[DD-PBE0+SOC] rhombohedral CsNbCl6 in R-3, at 8 GPa: theoretical min. direct gap = 3.785 eV
[B3PW91] rhombohedral YAlO3 in R-3c, -1.2% biaxial strain in the (0001) plane: theoretical min. direct gap = 7.216 eV
[DD-r2SCANH] trigonal Ac2O3 in P-3m1, at 8 GPa: theoretical min. direct gap = 6.112 eV
[PBEsol+D3(BJ)] monoclinic ordered Ga0.25Al0.75As in Cm: theoretical min. direct gap = 1.123 eV [experiment: Ga0.25Al0.75As (alloy, F-43m): smallest direct gap 2.42 eV (300 K, Schottky barrier photoresponse)]
[HSE06] monoclinic AlGaP2O8 in Cm: theoretical min. direct gap = 6.405 eV
[r2SCAN] Pb3HgTe4 in C2/m (remark: doubtful: the gap is so narrow that the bands may be crossed or inverted): theoretical min. direct gap = 0.587 eV
[SCAN] orthorhombic InGa3P3As in Amm2, +0.5% uniaxial strain along [001]: theoretical min. direct gap = 1.084 eV
[LMBJ] GaInS2 in R3m, on the lattice of ScInS2 (remark: doubtful: a control may not isolate what it is meant to, or may not be quite as described): theoretical min. direct gap = 1.511 eV
[HSE06] orthorhombic ZnV2O6 in Amm2, +2% biaxial strain in the (001) plane, other dimensions held: theoretical min. direct gap = 3.406 eV [experiment: unstrained ZnV2O6 (C2/m): smallest direct gap 2.6 eV (powder, diffuse reflectance)]
[HSE06] trigonal Be3Hg5S6Se2 in P3m1: theoretical min. direct gap = 0.344 eV
[HSE06] cubic K2NbBiO6 in Fm-3m: theoretical min. direct gap = 1.915 eV
[HSE06] triclinic PbC2N2S2 in P-1: theoretical min. direct gap = 3.905 eV
[HSE06] monoclinic Hg5ZnS5Te in Cm: theoretical min. direct gap = 0.698 eV, hole eff. mass (directional harmonic avg.) = 0.336 m_e
[RS-DDH] monoclinic CaGeI4 in C2/m: theoretical min. direct gap = 3.571 eV
[r2SCAN+D3(BJ)] tetragonal Bi2OS2 in P4/nmm, +4.5% shear strain between [001] and [100]: theoretical min. direct gap = 1.031 eV [experiment: Bi2OS2 (P4/nmm): optical gap 0.99 eV (from a Tauc plot that assumes a direct transition, at an unstated temperature, by diffuse reflectance, on a powder)]
[HSE06] monoclinic CdSnSiO5 in C2/c: theoretical min. direct gap = 4.265 eV
[LAK] tetragonal AlB2N3 in I-4m2: theoretical min. direct gap = 4.620 eV
[B1WC] orthorhombic AgC2N3 in Pnma, -3% uniaxial strain along [001], other dimensions held: theoretical min. direct gap = 5.042 eV
[PBEsol+D3+SOC] AsSeBr in P3m1: theoretical min. direct gap = 0.935 eV
[HSE06] ScAlPAs in Cm: theoretical min. direct gap = 2.253 eV
[HISS] rhombohedral Ge5S2Se2Te in R3m: theoretical min. direct gap = 1.183 eV, hole eff. mass (directional harmonic avg.) = 0.529 m_e
[HSE12s] trigonal HgO in P3221, +3% biaxial strain in the (11-20) plane: theoretical min. direct gap = 2.950 eV
[r2SCAN] monoclinic Cs2Ac2SeS3 in Pm, +1.6% uniaxial strain along [100], other dimensions held: theoretical min. direct gap = 2.933 eV
[DD-RSH-CAM] trigonal AlB5N6 in P3m1, +0.75% biaxial strain in the (0001) plane: theoretical min. direct gap = 7.370 eV
[rev-vdW-DF2] trigonal HfPt2Se5Te in P3m1, -0.8% biaxial strain in the (0001) plane (remark: doubtful: the gap is so narrow that the bands may be crossed or inverted): theoretical min. direct gap = 0.742 eV
[r2SCAN] tetragonal AgBGeO4 in I-4: theoretical min. direct gap = 2.619 eV
[HSE06] LiVF6 in C2/m, +2.4% uniaxial strain along [001], other dimensions held: theoretical min. direct gap = 4.961 eV
[HSE06] trigonal NaAlSe2 in P-3m1: theoretical min. direct gap = 3.241 eV, hole eff. mass (directional harmonic avg.) = 0.506 m_e
[evGW0@r2SCAN] Ga2Al3N5 in R3m, -3.6% biaxial strain in the (0001) plane, other dimensions held: theoretical min. direct gap = 5.041 eV [experiment: Al0.6Ga0.4N (alloy, wurtzite, P63mc): band gap 4.72 eV (film, 295 K, optical transmission)]
[HSE06] RbBrF2 in R-3m, -1.5% biaxial strain in the (0001) plane: theoretical min. direct gap = 4.627 eV, ΔE vs. the undeformed cell = 0.670 meV atom⁻¹, average in-plane stress (σxx + σyy)/2 (tensile > 0) = -0.263 GPa
[evGW@r2SCAN] monoclinic Ga2AlP2Sb in Cm: theoretical min. direct gap = 1.743 eV
[HSE06@PBE] K4CdAs2 in R-3m, at 4 GPa: theoretical min. direct gap = 1.703 eV